Calculated properties

Crystal & Symmetry & Case & Functional & Cell volume per atom [A^3/atom] & experiment \\
\hline
monoclinic arsenic telluride & - & - & HSE06+D3 & 28.5 & volume = 28.45 Å³/atom (diffraction) \\
YAg₂Zn₂ & I4/mmm, no. 139 & under biaxial strain of +1.2% in the (110) plane & PET-OMat-S (machine-learned potential) & 20.0 & - \\
SnTiGe2Te2 & P4mm & +2.4% uniaxial strain along [001] & r²SCAN & 23.0 & - \\
Sr2CuO3 & Immm & -1% uniaxial strain along [001] & HISS & 14.3 & unstrained Sr2CuO3 (Immm): volume = 14.54 Å³/atom (diffraction) \\
L12 CrPt3 & Pm-3m & +0.75% biaxial strain in the (110) plane & MS2 & 14.5 & unstrained CrPt3 (Pm-3m): volume = 14.52 Å³/atom (diffraction) \\
Hg₃Se₂Te & Cm, no. 8 & - & r²SCAN & 31.5 & - \\
In2Al2AsSb3 & P-4m2 & - & r²SCAN & 30.6 & - \\
Zr₂GaC & R3m, no. 160 & - & r²SCAN+rVV10 & 16.9 & - \\
KCdSbCl₆ & P312, no. 149 & under biaxial strain of -3% in the (0001) plane & optPBE-vdW & 30.4 & - \\
Ga2Te5 & C2/m & - & r²SCAN+D3(BJ) & 32.1 & - \\
zinc-blende indium phosphide & - & - & GFN1-xTB (tight binding) & 26.7 & volume = 25.03 Å³/atom (diffraction) \\
TaMoC2 & R3m & - & r²SCAN & 10.8 & - \\